Compound & Space group & System & Theory & Theoretical band gap [eV] & lab value \\
\hline
Ag$_{2}$BeGeSe$_{4}$ & I-42m & - & G0W0 with spin-orbit coupling & 0.85 & - \\
CuAg$_{9}$ & C2/m & - & r²SCAN & 0.00 & - \\
BaGa2Te4 & I422 & - & HSE06 & 1.24 & - \\
Cs$_{6}$MgTe$_{4}$ & P6$_{3}$mc & - & HSE06 & 2.45 & - \\
PdCd$_{7}$Si$_{8}$As$_{4}$P$_{12}$ & P1 & - & r2SCANh & 0.46 & - \\
ZrSnO4 & Cmmm & start: r²SCAN & GW (G0W0 from r2SCAN) & 4.36 & - \\
CaLa17Sc6O36 & P1 & - & HSE06 & 1.42 & - \\
BiSbTeSe$_{2}$ & R3m & - & optB86b-vdW & 0.36 & BiSbTeSe2 (alloy, R-3m): band gap 0.26 eV (5 K, onset of infrared transmittance) \\
BaPd$_{2}$Bi$_{2}$ & P2$_{1}$/m & - & HSE06 & 0.00 & - \\
CdAu$_{4}$Ge$_{2}$S$_{7}$ & Cc & - & HSE06 & 2.22 & - \\
BaInAlTe$_{4}$ & P4/nbm & - & DD-r2SCANH with spin-orbit coupling & 1.72 & - \\
La$_{12}$Y$_{11}$ScO$_{24}$(O$_{2}$)$_{12}$ & Cm & - & HSE06 & 5.44 & - \\
BaPdTeO$_{6}$ & P312 & - & DD-r2SCANH with spin-orbit coupling & 4.04 & - \\
orthorhombic perovskite ScAlO$_{3}$ & - & - & TASK & 5.76 & - \\
Mg2ZrO4 & C2/m & start: r²SCAN & GW (G0W0 from r2SCAN) & 6.60 & - \\
ZnP2 & C2/c & - & r2SCAN+rVV10 & 0.82 & ZnP2 (P41212): band gap 2.18 eV (single crystal, 293 K) \\